## GeSe, free-standing 2D crystal
r2SCAN+rVV10 results
electron affinity: 3.38 eV

## Fe3CoPt3Ni5 [Pmm2], -2.25% biaxial strain in the (001) plane
DFT-PBE results
maximum first-shell bond length around iron: 2.707 angstrom
relative change in the (001) interplanar spacing: 2.553 %

## SnGe$_{6}$Si [#8]
DFT-PBEsol results
V/N: 23.9 Å³ per atom

## ZnSe [#129]
HSE03 results
computed electronic band gap: 2.52 eV
experiment: ZnSe (F-43m): band gap = 2.8 eV (0 K)

## cubic CdTe, +1% uniaxial strain along [001]
PET-OMAD-S (machine-learned potential) results
V/N: 34.3 Å³ per atom
experiment: unstrained CdTe (F-43m): volume = 34.01 Å³/atom (diffraction)

## Sr$_{2}$BiNbO$_{6}$ [#25]
rVV10 results
remark: without LO-TO splitting
highest Γ-point phonon frequency: 727 cm-1

## SiC [#119], +2% biaxial strain in the (001) plane
DFT-PBEsol results
V/N: 10.8 Å³ per atom
experiment: unstrained SiC (R3m): volume = 10.33 Å³/atom (diffraction)

## PbSnO$_{3}$ [#221], on the lattice of PbTiO3
DFT-PBEsol results
average nearest-neighbour interatomic distance: 2.123 angstrom
mean distance d$_{avg}$ of the 6 nearest atoms from the Sn site: 1.961 angstrom

## Ca3SbN [Pm-3m], +2% uniaxial strain along [110], other dimensions held
DFT-PBE results
remark: without LO-TO splitting
highest Γ-point phonon frequency: 321 cm-1

## Er$_{3}$Cr$_{4}$Ge$_{4}$ [#71]
DFT-PBE results
E$_{f}$: -0.40 eV atom⁻¹

## Sb2SSeTe [R3m], +0.75% biaxial strain in the (0001) plane
PBE+D3(BJ) results
computed electronic band gap: 0.43 eV

## NbSnSe$_{2}$Te$_{2}$ [#10], -3% biaxial strain in the (001) plane
DFT-r2SCAN results
computed electronic band gap: 0.00 eV

## Pt$_{2}$Si$_{3}$ [#194], -0.8% biaxial strain in the (0001) plane
DFT-PBE results
relative change in the (0001) interplanar spacing: 0.468 %

## InAlN2 [Cm], +1.2% uniaxial strain along [010]
DFT-r2SCAN results
computed electronic band gap: 1.62 eV
experiment: Al0.5In0.5N (alloy, wurtzite, P63mc): optical gap = 2.56 eV (film, sputtered on sapphire, degenerate n-type 10^20-10^21 cm-3, Burstein-Moss shifted)

## CuPt-ordered InGaSb$_{2}$, -2.4% biaxial strain in the (0001) plane, other dimensions held
DFT-PBE results
lowest ω$_{opt}$(Γ) (< 0 if imaginary): 33.30 cm-1

## tetragonal Sr$_{2}$NiOsO$_{6}$
PBE+U results
maximum local spin moment: 1.820 μB